{"compound": "In2MgSe2Te2", "space_group": "C2", "method": "DD-r2SCANH", "calculated E_g (direct) [eV]": 2.293}
{"compound": "Cd3MgSSe3", "space_group": "P3m1", "method": "HSE06 hybrid DFT", "calculated E_g (direct) [eV]": 1.972}
{"compound": "SrCu2O2", "space_group": "I41/amd", "method": "DD-RSH-CAM", "calculated E_g (direct) [eV]": 4.133, "lab value": "band gap 3.2 eV (p-type)"}
{"compound": "SnTiCa2PN3", "space_group": "Pm", "method": "SOGGA", "remark": "doubtful: the gap is so narrow that the bands may be crossed or inverted", "calculated E_g (direct) [eV]": 0.098}
{"compound": "Al7N2P3As2", "space_group": "R3m", "method": "HSE06 hybrid DFT", "calculated E_g (direct) [eV]": 0.326}
{"compound": "CuRbF6", "space_group": "R-3", "system": "cell parameters taken from RbAuF6", "method": "evGW0@r2SCAN", "calculated E_g (direct) [eV]": 5.222}
{"compound": "SnC2N2Se2", "space_group": "P-1", "method": "HSE06 hybrid DFT", "calculated E_g (direct) [eV]": 2.912}
{"compound": "rhombohedral BiBa2SbO6", "method": "QSGW", "calculated E_g (direct) [eV]": 4.970, "median optical excitation energy [eV]": 9.799}
{"compound": "SiH4", "space_group": "I-43m", "method": "HSE06+D3", "calculated E_g (direct) [eV]": 8.345, "elastic stiffness c11 [GPa]": 3.20, "elastic stiffness c12 [GPa]": 3.34, "elastic stiffness c44 [GPa]": 3.71}
{"compound": "Sr2CuGaO3S", "space_group": "P4/nmm", "system": "+3.6% shear strain between [001] and [110]", "method": "HSE06 hybrid DFT", "calculated E_g (direct) [eV]": 2.033, "harmonic mean of the directional hole effective masses [mₑ]": 0.989, "strain energy E_s [meV/atom]": 3.603, "tangential stress [GPa]": 2.175, "lab value": "unstrained Sr2CuGaO3S (P4/nmm): band gap 2.43 eV (powder, diffuse reflectance)"}
{"compound": "Kr", "space_group": "Fm-3m", "system": "under an applied pressure of 2 GPa", "method": "rVV10", "calculated E_g (direct) [eV]": 6.968, "lab value": "Kr (solid, Fm-3m) at ambient pressure: band gap 11.7 eV"}
{"compound": "C46H26Br6N8O12", "space_group": "P-1", "system": "under an applied pressure of 2 GPa", "method": "DD-r2SCANH", "calculated E_g (direct) [eV]": 3.094}
{"compound": "half-Heusler PtTiGe", "space_group": "F-43m", "method": "DD-RSH-CAM", "calculated E_g (direct) [eV]": 2.439}
{"compound": "In2TeSe", "space_group": "P-6m2", "method": "HSEsol", "calculated E_g (direct) [eV]": 0.591}
{"compound": "VAg2PO6", "space_group": "C2/m", "system": "+1% biaxial strain parallel to (100)", "method": "HSE06 hybrid DFT", "calculated E_g (direct) [eV]": 3.461, "strain energy E_s [meV/atom]": 1.198, "average in-plane normal stress (+ tensile, − compressive) [GPa]": 1.822}
{"compound": "Na2AgTl3S6", "space_group": "C2/m", "method": "sX-LDA", "calculated E_g (direct) [eV]": 0.913}